Simulation summary

Measurements on LiF2H (R-3m) find a formation enthalpy of -945.3 kJ/mol, or -2.449 eV/atom (298 K). Within revPBE+D3(BJ), LiF$_2$H (R-3m, no. 166) is found to have a formation enthalpy of -2.29 eV per atom.
TiTa (Cmmm, no. 65) (+1.5% axial strain in the [100] direction) was studied in MACE-MPA-0 (machine-learned potential), where its energy relative to the unstrained structure equals -0.080 meV atom⁻¹ and its σ (uniaxial, tension positive) equals -0.105 GPa.
V$_6$PtPd (Pm-3, no. 200) (-0.75% biaxial strain parallel to (001)) was studied in PBEsol, where its volume equals 13.3 Å³/atom.
When ScTe (P63/mmc) is measured, the volume is 24.71 Å³/atom (293 K, diffraction). ScTe (P6$_3$/mmc, no. 194) was studied in PET-OMAD-S (machine-learned potential), where its volume equals 24.3 Å³/atom.
Within Stillinger-Weber (force field), ZnHgSeTe (Pmm2, no. 25) is found to have a bulk modulus of 56 GPa.
Ag$_2$PbAsI (P3m1, no. 156) was studied in PBE+D3, where its volume equals 27.9 Å³/atom.
Experimentally, AuSn (P63/mmc) has a = 4.323, c = 5.523 Å (NiAs (B8) type, powder, X-ray diffraction) and a density of 11.74 g/cm³ (δ, NiAs type). Within PBE, NiAs-type AuSn is found to have an a-axis lattice constant of 4.413 Å, a unit cell dimension c of 5.657 Å, a density of 10.99 g/cm^3 and an average nearest-neighbor distance of 2.871 Å.
PbSnSSe (R3m, no. 160) (-0.8% biaxial strain parallel to (0001)) was studied in PBE+SOC, where its energy relative to the unstrained structure equals 0.783 meV atom⁻¹ and its mean biaxial stress (tension positive) equals -0.591 GPa.
Within LDA, Fe$_3$CoB$_2$ (Fmm2, no. 42) (-1.6% biaxial strain parallel to (010)) is found to have a net magnetization of 0.81 Bohr magnetons per atom.
Within PBE, SnSi$_2$Ge$_3$ (I-4m2, no. 119) is found to have a formation enthalpy of 0.07 eV per atom.
Within r2SCAN, cubic CoGe (under an applied pressure of 20 GPa) (remark: without LO-TO splitting) is found to have a maximum zone-center phonon frequency (no LO-TO splitting) of 346 cm⁻¹.
NaCuO (P4/mmm, no. 123) was studied in MACE-MPA-0 (machine-learned potential), where its isotropic shear modulus μ (Hill approximation) equals 34.45 GPa, its Young's modulus E in the Hill approximation equals 85.76 GPa and its maximum zone-centre phonon frequency ω$_{max}$ of the modelled cell equals 715.8 cm⁻¹.
PdPtGe2 (Pmc21) was studied in r2SCAN, where its computed band-gap energy equals 0.00 eV.
Within MACE-MPA-0 (machine-learned potential), Ta2WTiO8 (Pm) (remark: doubtful: it relaxed to a cell whose proportions differ from the given one's by over 8%) is found to have a volume of 12.1 Å³/atom.
Experiment gives unstrained WSe2 (P63/mmc) a volume of 20.15 Å³/atom (diffraction). Within PBE+D3(BJ), 2H-WSe$_2$ (P6$_3$/mmc, no. 194) (+1.6% axial strain in the [1-100] direction) is found to have a volume of 20.0 Å³/atom.
Within rev-vdW-DF2, YGe$_2$SbTe$_5$ (P3m1, no. 156) is found to have a volume of 30.3 Å³/atom.